| Formula | Symmetry | Case | Theory | Atomic volume [A^3/atom] | observed |
|---|---|---|---|---|---|
| AlB2-type ZrB₂ | - | at 5 GPa | PET-MAD-S 1.6 (machine-learned potential) | 10.0 | ZrB2 (P6/mmm) at ambient pressure: volume = 10.18 Å³/atom (diffraction) |
| B1 SrO | - | - | GGA-PBE | 17.5 | volume = 14.99 Å³/atom (diffraction) |
| sinoite (Si₂N₂O) | - | - | PET-OMat-S (machine-learned potential) | 12.2 | volume = 11.81 Å³/atom (diffraction) |
| β-LiAl | - | -1.5% [111] uniaxial strain | PBE+D4 | 15.4 | - |
| β-ZrNCl | - | at 4.5 GPa | PBE+D3(BJ) | 16.0 | ZrNCl (R-3m) at ambient pressure: volume = 17.29 Å³/atom (diffraction) |
| GaAl₂N₃ | No. 156 | -2% (0001) biaxial strain | rSCAN | 10.4 | - |
| Ga₂BAs₂Sb | No. 119 | - | r²SCAN | 21.4 | - |
| AlBP₂ | No. 115 | - | WC | 15.7 | - |
| IrRh | P4/mmm | - | PET-OMAD-S (machine-learned potential) | 13.8 | - |
| KScO₂ | No. 166 | - | DFT-LDA | 12.9 | - |
| CuAu-ordered Ga₀.₅Al₀.₅As | - | - | GGA-PBEsol | 22.8 | - |
| ordered Mg₀.₅Cd₀.₅S | No. 156 | -1.5% [0001] uniaxial strain | PBE+D3(BJ) | 23.5 | - |
| ZrTaSi | No. 46 | - | GGA-PBE | 17.7 | - |
| rock-salt NbC | Fm-3m | -0.8% biaxial strain in the (111) plane | PET-OMat-S (machine-learned potential) | 11.3 | unstrained NbC (Fm-3m): volume = 11.16 Å³/atom (diffraction) |
| nickeline (NiAs) | P63/mmc | at 4 GPa | r²SCAN | 13.7 | NiAs (P63/mmc) at ambient pressure: volume = 14.07 Å³/atom (diffraction) |
| hexagonal La₂O₂S | - | - | GGA-PBEsol | 19.3 | volume = 19.70 Å³/atom (diffraction) |